r2SCAN+rVV10 gives Sb2Te3 (antimony telluride) (Fdd2) a cell volume per atom of 33 Å³/atom. Measurements on Sb2Te3 (R-3m) find a volume of 31.24 Å³/atom (diffraction).

r2SCAN+rVV10 gives K2Ce2SnSe6 (C2/m) a cell volume per atom of 32 Å³/atom.